First-principles data

formula & symmetry & case & method & remark & result & experiment \\
\hline
rock-salt LaS & - & at 1.5 GPa & DFT-PBEsol & - & calculated band gap 0.00 eV & LaS (Fm-3m) at ambient pressure: band gap 0 eV (a metal, no gap) \\
In$_{3}$O$_{4}$ & Fd$\bar{3}$m & - & DFT-PBE & - & volume 14.8 Å^3/atom & - \\
Cd$_{5}$S$_{3}$Se$_{2}$ & R3m & -0.75% uniaxial strain along [0001] & SCAN & - & calculated minimum direct band gap 1.085 eV & - \\
GaInN$_{2}$ & P3m1 & -3% uniaxial strain along [11-20], other dimensions held & DFT-PBEsol & - & average nearest-neighbor distance 1.973 Å; minimum distance from In to its nearest neighbors 2.084 Å; longest In–X distance (X = first-shell neighbor) 2.153 Å & - \\
Al$_{4}$As$_{3}$P & P$\bar{4}$3m & - & DFT-PBE & - & C$_{44}$ 53.38 GPa & - \\
Ga$_{3}$P$_{2}$As & P3m1 & - & DFT-PBEsol & - & unit-cell parameter a 3.896 Å; c lattice constant 9.544 Å; density 4.580 g/cm3; average nearest-neighbor distance 2.367 Å; minimum distance from P to its nearest neighbors 2.351 Å; longest P–X distance (X = first-shell neighbor) 2.375 Å & - \\
CdZn2S3 & P3m1 & - & PET-OMat-S+D3(BJ) (machine-learned potential) & - & volume 21.3 Å^3/atom & - \\
GaInCl$_{2}$Br$_{2}$ & C2/m & -1% biaxial strain in the (100) plane & rev-vdW-DF2 & - & strain energy per atom 0.994 meV atom⁻¹; ⟨σ$_{∥}$⟩ (tension positive) -0.540 GPa & - \\
Zr$_{2}$LaNaO$_{6}$ & Fm$\bar{3}$m & - & LAK & doubtful: it includes the strain energy of another functional's geometry & energy difference ΔE with respect to the Imm2 phase 122.6 meV atom⁻¹ & - \\
InCd$_{2}$SbO$_{2}$ & I4/mmm & - & DFT (LDA) & - & electronic DOS in a window of about ±0.2 eV centered on the Fermi energy 0.145 states/eV per atom & - \\
orthorhombic SnCdO$_{3}$ & - & +2.25% uniaxial strain along [010], other dimensions held & PET-OMat-S+D3(BJ) (machine-learned potential) & - & strain energy per atom 4.810 meV atom⁻¹; σ (uniaxial, tension positive) 5.311 GPa & - \\
Al$_{2}$SiO$_{5}$ & C2/c & - & optB88-vdW & - & calculated minimum direct band gap 5.498 eV & Al2SiO5 (Pnma): band gap 9.1 eV (single crystal, XPS valence edge plus core-level electron energy loss onset) \\
Co$_{2}$B & I4/mcm & - & DFT (LDA) & - & unit-cell parameter a 4.870 Å; c lattice constant 4.112 Å; density 8.765 g/cm3; average nearest-neighbor distance 2.078 Å; minimum distance from Co to its nearest neighbors 2.089 Å; longest Co–X distance (X = first-shell neighbor) 2.610 Å & a = 5.02, c = 4.22 Å (tetragonal CuAl2-type), density 8.048 g/cm³ (X-ray) \\
Al$_{4}$Ba & I4/mmm & at 4 GPa & PET-OMat-S (machine-learned potential) & - & volume 22.2 Å^3/atom & - \\
vacancy-ordered double perovskite WCs$_{2}$Cl$_{6}$ & - & - & AM05 & - & volume 31.7 Å^3/atom & volume 29.87 Å³/atom (293 K, diffraction) \\
Li$_{3}$SbTe$_{4}$ & Pmm2 & - & PBE+D3 & - & electronic DOS in a window of about ±0.4 eV centered on the Fermi energy 0.417 states/eV per atom & - \\
CdMgTe$_{2}$ & R3m & - & r2SCAN+D3(BJ) & - & volume 33.9 Å^3/atom & - \\
ZnMgSe$_{2}$ & P4/mmm & +4.5% shear strain between [110] and [001] & DFT-PBE & - & strain energy per atom 4.909 meV atom⁻¹; shear stress 1.726 GPa & - \\
Ag3MnFe2O6 & P-3m1 & - & PBE+U & - & volume 12.9 Å^3/atom & - \\
ZnBe$_{2}$Cl$_{6}$ & C222 & - & HSE06@PBE & - & calculated minimum direct band gap 6.291 eV & - \\
Ti3Al & P63/mmc & - & DFT-PBE & - & calculated band gap 0.00 eV & band gap 0 eV (metallic, no gap) \\
Ga$_{3}$N$_{2}$As & P3m1 & - & DFT-PBEsol & doubtful & electronic DOS in a window of about ±0.4 eV centered on the Fermi energy 0.134 states/eV per atom & - \\
Si7C3 & Imm2 & at 4 GPa & GFN1-xTB (tight binding) & - & electronic DOS in a window of about ±0.2 eV centered on the Fermi energy 0.254 states/eV per atom & - \\
PbSi$_{2}$C$_{3}$ & P6$_{3}$mc & - & DFT (r2SCAN) & - & C$_{33}$ 435.4 GPa; C$_{44}$ 95.95 GPa; Poisson's ratio (Voigt–Reuss–Hill average) 0.206; longitudinal wave velocity of the polycrystalline aggregate 7.172 km s⁻¹; transverse sound velocity v$_{t}$ of the polycrystalline aggregate 4.364 km s⁻¹; elastic-constant Debye temperature T$_{D}$ 614.3 K & - \\